Zr2Nb3N6 in P63/mcm
functional: r²SCAN
average volume per atom: 11.8 Å³ per atom

Nd7ThRu8O24 in Pmm2
functional: r²SCAN
density: 8.43 g/cm3
energy above the lowest-energy combination of other phases: 95 meV/atom
Fermi-level density of states: 0.10 per eV per atom

KCuPtS3 in P-31m, pair: Cu Pt
functional: PET-MAD scaled to r2SCAN, in a cluster expansion on structures that the potential relaxed and DFT didn't
degree of antisite disorder at T = 1000 K from an ML-potential cluster expansion rescaled to DFT: 0.0 %
DFT-scaled ordering energy (ML potential cluster expansion): 179 meV/atom

tetragonal garnet calcium metagermanate (100) surface
functional: r²SCAN
surface energy: 2.11 J m⁻²

cubic scandium(III) oxide, spin polarization neglected
functional: r²SCAN
density: 3.85 g/cm3
cohesion energy: 7.17 eV atom⁻¹
expt.: Sc2O3 (Ia-3): density 3.864 g/cm³ (powder, given as specific gravity), cohesive energy 7.07 eV per atom (heats of formation)

Cu2Ti5O11 in C2/m
functional: r2SCAN+U
bulk modulus K: 134 GPa

Cu2WTe4 in I-42m
functional: r2SCAN+rVV10
density: 7.01 g/cm3
energy above the lowest-energy combination of other phases: 34 meV/atom
cohesion energy: 3.87 eV atom⁻¹

CsKPd (100) surface in Pnma
functional: r²SCAN
surface energy: 0.20 J m⁻²

PbZr2O6 in Pbca
functional: r²SCAN
density: 7.30 g/cm3
energy above the lowest-energy combination of other phases: 26 meV/atom
cohesion energy: 6.26 eV atom⁻¹

Cs4Ni2Te5S in Pm
functional: r2SCAN+rVV10
E_form: -0.81 eV atom⁻¹

Li3Ba2AgTe4 in Pmc21
functional: r2SCAN+rVV10
calculated energy gap: 1.88 eV

Rb2Rh4SiAs3 in P-4m2
functional: r²SCAN
calculated energy gap: 0.00 eV

bixbyite gadolinium(III) oxide
functional: r²SCAN
average volume per atom: 15.8 Å³ per atom
expt.: volume 15.70 Å³/atom (diffraction)

ZrMnSi in Pnma
functional: r²SCAN
mean E_vac for a set of vacancies: 2.72 eV

Tl3AsSe3 (thallium arsenic selenide) in R3m, (10-11)-oriented surface
functional: r2SCAN+rVV10
surface energy: 0.26 J m⁻²

LaAlO3 (lanthanum aluminum oxide) in I4/mcm, (310)-oriented surface
functional: r²SCAN
surface energy: 1.57 J m⁻²

HfSe2S (100) surface in P21/m
functional: r2SCAN+rVV10
surface energy: 0.33 J m⁻²

GdYGa18B4N24 in P1
functional: r²SCAN
remark: the magnetic order is undecided
net magnetization: 0.15 μB per atom

W6Re2AuC7 in P-6m2
functional: r²SCAN
density: 16.46 g/cm3
cohesion energy: 7.54 eV atom⁻¹
Fermi-level density of states: 0.247 per eV per atom

half-Heusler ZrNiGe
functional: r2SCAN+rVV10
calculated energy gap: 0.82 eV

LiLaPd6B in P42/mmc
functional: r²SCAN
density: 9.36 g/cm3
energy above the lowest-energy combination of other phases: -47 meV/atom
cohesion energy: 4.66 eV atom⁻¹
Fermi-level density of states: 0.23 per eV per atom

Lu2O2Te in Pnma
functional: r²SCAN
E_form: -3.17 eV atom⁻¹

BaLaCuH4O in Ama2
functional: r²SCAN
average volume per atom: 14.8 Å³ per atom

Na3HI2 in Pnma
functional: r2SCAN+rVV10
calculated energy gap: 3.98 eV